First-principles data

Task: estimate the HISS result for Zr₂PtS₂Se₄ [P3m1].
Answer: calculated VBM–CBM gap 0.98 eV

Q: What does HSE06 give for Ca₄Cu₄Sb₃As [I4mm]?
A: The calculated VBM–CBM gap is 0.00 eV.

Experiment gives AlAs (F-43m) a band gap of 2.16 eV.
Q: What does B1WC give for wurtzite aluminum arsenide [P6₃mc]?
A: The calculated VBM–CBM gap is 2.48 eV.

Q: What does LDA give for InAl₂P₃ [Pmn2₁] (on the lattice of InAl2As3)?
A: The calculated VBM–CBM gap is 1.20 eV.

Task: estimate the DD-r2SCANH result for LaBi₂O₄Br [P4/mmm] (-0.8% uniaxial strain along [100]).
Answer: calculated VBM–CBM gap 2.61 eV

In experiments on Al7As4Sb3 (alloy, F-43m), the band gap is 1.64 eV (film, photocurrent spectrum).
Q: What does r2SCAN+rVV10 give for Al₇As₄Sb₃ [R3m] (on the lattice of Al7P4Sb3)?
A: The calculated VBM–CBM gap is 0.73 eV.

Task: estimate the HISS result for AlYSn2 [I4/mmm].
Answer: calculated VBM–CBM gap 0.00 eV

Q: What does OFR2 give for Ba₂AuCu [Amm2]?
A: The calculated VBM–CBM gap is 0.00 eV.

Q: What does LDA give for Au₂In₂B [Immm]?
A: The calculated VBM–CBM gap is 0.00 eV.

Q: What does PBEsol give for Fe8Co2SnSi [I4/mmm]?
A: The calculated VBM–CBM gap is 0.00 eV.

Experiment gives unstrained ZnSnP2 (chalcopyrite, I-42d) a band gap of 1.64 eV (photoelectrochemical measurement).
Task: estimate the HSE06 result for chalcopyrite zinc tin phosphide (+3% uniaxial strain along [110]).
Answer: calculated VBM–CBM gap 1.53 eV

Q: What does HSE06 give for BaLaNO [R3m]?
A: The calculated VBM–CBM gap is 1.95 eV.

Q: What does HSE06 give for Y2NS [P63/mmc]?
A: The calculated VBM–CBM gap is 0.00 eV.

Q: What does HSE06 give for ScRhGe [P6̄2m]?
A: The calculated VBM–CBM gap is 0.00 eV.

Q: What does GW (G₀W₀@PBE) give for CdAsP [I2₁2₁2₁]?
A: The calculated VBM–CBM gap is 0.92 eV.

Task: estimate the TASK result for HfSn₂S₂Se₄ [P3m1].
Answer: calculated VBM–CBM gap 1.09 eV